First-principles data

| compound | space group | system | theory | remark | result | lab value |
|---|---|---|---|---|---|---|
| LaTaO4 | P2/c | - | MS2 | doubtful: it includes the strain energy of another functional's geometry | formation energy -3.39 eV per atom | - |
| rhombohedral OsPt4 | R-3m, #166 | (10-11) facet, 7.1 Å thick film | LDA | doubtful: it includes the strain energy of another functional's geometry | surface energy 2.77 J/m² | - |
| anti-NiAs-type NbN | - | - | PBEsol | - | calculated band gap 0.00 eV | NbN (Fm-3m): band gap = 0 eV (a metal, no gap) |
| monoclinic ScGaN2 | P2/m, #10 | - | PBE | - | calculated band gap 1.27 eV | - |
| InAlSb2 | R3m | (11-20) surface, 6.7 Å film | PBEsol | - | mean distance to the nearest neighbour 2.707 Å; distance between the film's outermost nuclei 5.186 Å; shortest distance between two atoms 2.657 Å | - |
| triclinic In2Ga4P2Sb3As | P1, #1 | - | r²SCAN | - | density 5.262 g/cm³; mean distance to the nearest neighbour 2.475 Å; lattice constant a 7.280 Å; lattice constant b 7.295 Å; lattice constant c 7.330 Å; mean distance from As to its 4 nearest neighbours 2.540 Å | - |
| tetragonal MnFePtNi | P4mm, #99 | neutral Mn monovacancy (V_Mn), 32-atom simulation cell, with respect to the elemental phases | r²SCAN | doubtful: it includes the strain energy of another functional's geometry | formation energy 1.63 eV | - |
| CdZnSSe | P3m1 | (11-20) surface, 6.1 Å film | HSE06@PBE | - | calculated smallest direct gap 2.871 eV | Cd0.5Zn0.5S0.5Se0.5 (wurtzite, P63mc): band gap = 2.45 eV (film, 300 K, optical transmission) |
| tetragonal Mg2SnSiN4 | I-4, #82 | Sb atom occupying a Si lattice site (Sb_Si), (001)-oriented, in-plane biaxial strain of +3%, 1 of 4 sites doped | PET-OMat-S (machine-learned potential) | - | substitution energy 4.31 eV | - |
| Sc2TaNbO8 | P2 | Cd substituting for Sc (site 1 of 2), 1 in 4 | PBE | doubtful: it includes the strain energy of another functional's geometry | substitution energy 8.16 eV | - |
| LaLuO3 | P3m1 | - | PBE | - | static dielectric constant 23.6 | LaLuO3 (perovskite, Pnma): static permittivity = 22 (single crystal) |
| trigonal SbTe | P-3m1, #164 | As atom occupying a Sb lattice site (As_Sb) (site 1 of 3), doped with 16.7% arsenic | r2SCAN+D3(BJ) | - | calculated gap between filled and empty levels 0.047 eV | - |
| trigonal Cs3Sb2Cl9 | P321, #150 | As atom occupying a Sb lattice site (As_Sb), 1/4 substitution | PBEsol | - | substitution energy 0.62 eV | - |
| L11 NiCu | - | (10-10) facet, 4.3 Å thick film | PET-OMat-S (machine-learned potential) | - | surface energy 2.05 J/m² | - |
| Sn2Ge3Si7 | P3m1 | - | r²SCAN | - | density of states within about 0.4 eV of the Fermi level 0.080 states/eV per atom | - |
| stishovite (SiO2) | P42/mnm | neutral Si vacancy, 24-atom cell, O-rich | SevenNet-0 (machine-learned potential) | - | formation energy 6.83 eV | - |